Calculated properties

LaSb₂O₄Cl (space group #123) / r2SCAN / volume: 16.7 Å³/atom
KSrCl₃ (space group #156) / HSE06 / volume: 31.3 Å³/atom
PdPt4InSi (space group P4/mmm) / r2SCAN / volume: 15.8 Å³/atom
CoTaO₄ (space group #109) / r2SCAN / volume: 10.2 Å³/atom
CsPbSb (space group #36) / r2SCAN+rVV10 / volume: 39.3 Å³/atom
MgSc₂S₄ (space group #227) / r2SCAN / volume: 21.6 Å³/atom; vs experiment: volume = 21.43 Å³/atom (diffraction)
GaF₃ (space group #167) / r2SCAN+U / volume: 11.5 Å³/atom; vs experiment: volume = 11.77 Å³/atom (293 K, diffraction)
NaGaH₄ (space group #159) / r2SCAN+rVV10 / volume: 13.1 Å³/atom; vs experiment: NaGaH4 (Cmcm): volume = 13.32 Å³/atom (diffraction)
KIn(OH)₄ (space group #5) / r2SCAN / volume: 10.2 Å³/atom
GaSn₂Br₅ (space group #14) / r2SCAN+rVV10 / volume: 30.4 Å³/atom
MgInPb₂ (space group #123) / r2SCAN / volume: 27.4 Å³/atom
Sr₂GaSbO₆ (space group #87) / r2SCAN / volume: 12.2 Å³/atom